Computed values

Formula; Space group; Case; experimental value; Theory; Remark; V/N [Å3/atom]
MgCo₂Sn₂S₂; C2/m; -3% equibiaxial strain in (001); -; PBE; -; 17.1
MgZnNF; P6̄m2; -; -; SevenNet-0 (machine-learned potential); -; 12.4
LaScS₃; Pnma; -1.5% equibiaxial strain in (010); -; PBEsol; -; 21.6
PtAgCuAl; F-43m; -; -; PBE; -; 15.0
CoNi₂Si₆; I4/mmm; +1% uniaxial deformation along [100]; -; PET-OMAD-S (machine-learned potential); -; 12.8
Ga₄NPAs₂; I4̄; -1% equibiaxial strain in (001); -; BLYP; -; 20.5
2H-Si; -; +1% equibiaxial strain in (101̄0); unstrained Si (Fd-3m): volume = 20.02 Å³/atom (298 K, diffraction); PBE; -; 20.7
ordered In₀.₅Al₀.₅N; R3m; -1.6% uniaxial deformation along [0001]; -; PBE; -; 13.2
MgZn₂Te₃; P3m1; -; -; PBE; -; 31.1
fluorite-type LaH2; Fm-3m; -; volume = 15.17 Å³/atom (diffraction); rev-vdW-DF2; -; 15.0
B2 NiTi; Pm3̄m; -; NiTi (P21/m): volume = 13.68 Å³/atom (diffraction); SevenNet-0 (machine-learned potential); -; 13.5
PbCaSb4O12; P-31m; -; -; PBE; -; 15.1
AgInS2; Aem2; -; AgInS2 (R-3m): volume = 19.76 Å³/atom (diffraction); PBEsol; -; 24.0
rock salt VN; Fm3̄m; -; volume = 8.77 Å³/atom (diffraction); GFN1-xTB (tight binding); -; 8.3
InGaSe2; P63mc; -; -; r2SCAN+rVV10; -; 27.0
HfSnS₄; P4/mmm; 1 GPa; -; PBE; -; 21.0
RbInNi₂F₁₀; Pmma; -; -; PBE+U; -; 13.4
B₂NAs; P6̄m2; -; -; GFN1-xTB (tight binding); doubtful: it relaxed to a cell whose proportions differ from the given one's by over 8%; 12.3
Zr₃Sn₃N₈; P6̄; 10 GPa; -; PBE; -; 15.6
SnZnSSe; P3m1; -; -; PBE; -; 28.6
ordered MoS₀.₇₅Se₁.₂₅; P3m1; P3m1 chemical order, 15% hetero-pairs; -; PBE+D3(BJ); -; 18.8
BaPbHf2O6; P4/mmm; at 7.5 GPa; -; PBEsol; -; 13.6
Ti₂CN; P4/mmm; -; -; PBE; -; 9.9
Zn₃Se₂Te; P3̄m1; -; -; PET-OMat-S (machine-learned potential); -; 21.0